Computed values

ZnSr$_2$Te$_2$F$_2$ (#115), biaxially strained by +1.2% in the (100) plane | PBEsol (remark: without LO-TO splitting) | maximum zone-center phonon frequency (no LO-TO splitting) 269 cm^-1
Pt$_3$Rh$_6$MoCr$_2$ (#12) | r2SCAN | V/N 14.1 Å3/atom
ZnPb$_2$O$_2$BrCl (#8) | r2SCAN | average ε$_∞$ 4.969 | n$_∞$ (orientational average) 2.229
AlWTaTi (#216) | PET-MAD-S 1.6 (machine-learned potential) | V/N 16.4 Å3/atom
Ru$_4$As$_6$BiP (#8) | PBEsol+DMFT | max. long-lived d moment (PM state) 0.070 Bohr magnetons | max. instantaneous d moment 1.431 Bohr magnetons
Ba4N2HBr (R-3m) | r2SCAN | formation enthalpy -1.08 eV per atom
NaIrF6 (R-3), -1.5% uniaxial strain along [1-100] | r2SCAN (remark: doubtful: the cells may be in different spin or electronic states, so their differences needn't come from the stated change) | min. F–1NN distance 1.880 Å | maximum first-shell bond length around fluorine 1.905 Å
wakefieldite (yttrium orthovanadate) | PBEsol (remark: without LO-TO splitting) | maximum zone-center phonon frequency (no LO-TO splitting) 900 cm^-1 [observed: highest zone-centre phonon 890 cm⁻¹ (spontaneous Raman)]
Al$_3$BP$_4$ (#115) | MS0 | V/N 18.2 Å3/atom
Ca5S4Se (C2/m) | LDA | hole effective mass m$_h$* harmonically averaged over directions 0.467 mₑ | G$_{VRH}$ 44.30 GPa | VRH Young's modulus 108.1 GPa | Poisson's ratio (Hill) 0.220 | longitudinal sound velocity v$_l$ (polycrystalline) 6.391 km s⁻¹
Pd$_2$Ta$_3$ (#139), (001) biaxial strain, ε$_∥$ = +2%, ε$_⊥$ = 0 | SevenNet-0 (machine-learned potential) | strain energy per atom 16.54 meV atom⁻¹ | mean in-plane stress σ$_∥$ (positive = tensile) 7.362 GPa
Nb$_8$AsP$_7$ (#35), 6 GPa | SevenNet-0 (machine-learned potential) (remark: without LO-TO splitting) | maximum zone-center phonon frequency (no LO-TO splitting) 350 cm^-1
NiGdAs (#194) | SevenNet-0 (machine-learned potential) | V/N 18.8 Å3/atom
rock-salt zirconium carbide (#225), [111] axis strained uniaxially by -1% | SG4 (remark: without LO-TO splitting) | maximum zone-center phonon frequency (no LO-TO splitting) 456 cm^-1 [observed: unstrained ZrC (Fm-3m): zone-centre TO phonon 13 THz (zone-centre optical mode, TO and LO not distinguished)]
AlGaAg$_2$O$_4$ (#58) | PBEsol | average electron effective mass 0.41 mₑ
InZn$_6$Mg (#187) | PBEsol (remark: without LO-TO splitting) | maximum zone-center phonon frequency (no LO-TO splitting) 254 cm^-1